Simulation summary

cubic perovskite PbGeO₃
functional: DFT-PBE
volume: 11.8 Å³/atom
experiment: PbGeO3 (R-3): volume 17.08 Å³/atom (293 K, diffraction)

YCoC2 (space group Cc)
functional: DFT-r2SCAN
volume: 12.0 Å³/atom

SnCl3 (space group R-3)
functional: r²SCAN+rVV10
volume: 26.7 Å³/atom

Na₂SiS₃ (space group #36)
functional: DFT-r2SCAN
volume: 23.9 Å³/atom

HfNb4Mo (space group P-3m1)
functional: DFT-r2SCAN
volume: 18.1 Å³/atom

BaCaZr2O6 (space group Imm2)
functional: DFT-r2SCAN
volume: 14.0 Å³/atom

KCd6(P3O10)(P2O7)2 (space group P21/m)
functional: DFT-r2SCAN
volume: 12.8 Å³/atom
experiment: volume 12.64 Å³/atom (293 K, diffraction)

orthorhombic SiS₂
functional: r²SCAN+rVV10
volume: 24.3 Å³/atom
experiment: volume 24.65 Å³/atom (diffraction)

ordered Rb₂Ba₀.₅Sr₀.₅Ag (space group #156)
functional: r²SCAN+rVV10
volume: 62.2 Å³/atom

Cu₄HfS₃ (space group #215)
functional: DFT-HSE06
volume: 16.3 Å³/atom

TiTc2Ge (space group Fm-3m)
functional: DFT-r2SCAN
volume: 14.3 Å³/atom

wurtzite MgSe
functional: DFT-r2SCAN
volume: 26.3 Å³/atom